DFT results

Compound; Symmetry; Case; Functional; Remark; Result; lab value
Ta-Ir compound TaIr2; Fd-3m, no. 227; on the lattice of TaCo2; r²SCAN; -; "isotropic Poisson ratio (VRH) 0.331; polycrystalline longitudinal sound velocity 6.851 km/s; polycrystalline transverse sound velocity 3.442 km/s; elastic Debye temperature θD 490.8 K"; -
In3AlP3As; P3m1, no. 156; -1.5% biaxial strain in the (0001) plane; r2SCAN+D4; -; "hole effective mass mh* harmonically averaged over directions 0.230 m0; E_strained − E_unstrained 5.582 meV/atom; mean in-plane stress σ∥ (positive = tensile) -2.404 GPa"; -
Hf4Te3SeH4I4; R3m, no. 160; -; rVV10; -; formation energy from the elements -0.88 eV per atom; -
Au-Al compound Au3Al; I4/mmm, no. 139; on the lattice of Pd3Al; GGA-PBEsol; -; "R at 589 nm 61.61 %; index of refraction n for 589 nm light 1.497; optical constant k at λ = 589 nm 3.060; index of refraction n for 193 nm light 1.675; optical constant k at λ = 193 nm 1.389"; -
Sc4RhAu2Ga; R-3m; at 6 GPa; DFT-LDA; -; computed Eg 0.00 eV; -
C4H4N8O2; P2_1/c, no. 14; -1.2% uniaxial strain along [001]; HSE06+D3; -; "cell length a 7.751 Å; b-axis lattice constant 6.321 Å; lattice parameter c 7.691 Å; ρ 1.792 g/cm^3; avg. NN distance rNN 1.167 Å; minimum first-shell distance around N 1.019 Å"; C4H4N8O2 (P21/c): a = 7.581, b = 6.325, c = 7.891 Å (single crystal, 153 K, single-crystal X-ray diffraction, on the paper's own axes)
hafnium tantalum tin selenide HfTaSnSe6; Cm, no. 8; -; r2SCAN+D3(BJ); -; "cell length a 13.99 Å; b-axis lattice constant 3.678 Å; lattice parameter c 8.985 Å; ρ 7.076 g/cm^3; avg. NN distance rNN 2.623 Å; interaxial angle β in the conventional cell 104.8 deg"; -
potassium platinum iodide K2PtI6; P4/mnc, no. 128; -; GGA-PBEsol; -; computed minimum direct band gap 0.851 eV; optical gap 1.36 eV (powder)
Ir-Ni-Cu-Al compound IrNiCuAl2; P3m1, no. 156; at 3 GPa; GGA-PBEsol; -; N(E) within ~0.2 eV of EF 0.443 states/eV per atom; -
magnesium zinc oxide MgZn2O3; I-4m2, no. 119; +2% biaxial strain in the (110) plane; r²SCAN; -; computed Eg 1.85 eV; MgZn2O3 (alloy, P63mc): band gap 3.99 eV (film, optical transmission)
BeSiAs2; Amm2, no. 38; -; r²SCAN; -; "Voigt–Reuss–Hill shear modulus 60.33 GPa; Hill-averaged Young's modulus 144.9 GPa; isotropic Poisson ratio (VRH) 0.201; polycrystalline longitudinal sound velocity 6.286 km/s; polycrystalline transverse sound velocity 3.847 km/s"; -
potassium scandium hydride K2ScH5; P4/mmm, no. 123; -; GGA-PBEsol; doubtful; CBM effective mass 1.03 m0; -
FeSCl7; P1; -; r2SCAN+D3(BJ); -; cell volume per atom 26.0 Å3/atom; -
Ru-Co-Al compound RuCo4Al5; P4/mmm, no. 123; -; GGA-PBEsol; -; "elastic stiffness constant C33 342.4 GPa; elastic stiffness constant C44 143.7 GPa; isotropic Poisson ratio (VRH) 0.239; polycrystalline longitudinal sound velocity 7.364 km/s; polycrystalline transverse sound velocity 4.314 km/s; elastic Debye temperature θD 627.7 K"; -
hafnium chromium molybdenum nitride Hf2CrMoN2; Amm2, no. 38; -; PET-OMat-S (machine-learned potential); -; B0 211 GPa; -
Sb2AsS2; C2/m, no. 12; +1.5% biaxial strain in the (100) plane; MN12-SX; -; computed minimum direct band gap 1.071 eV; -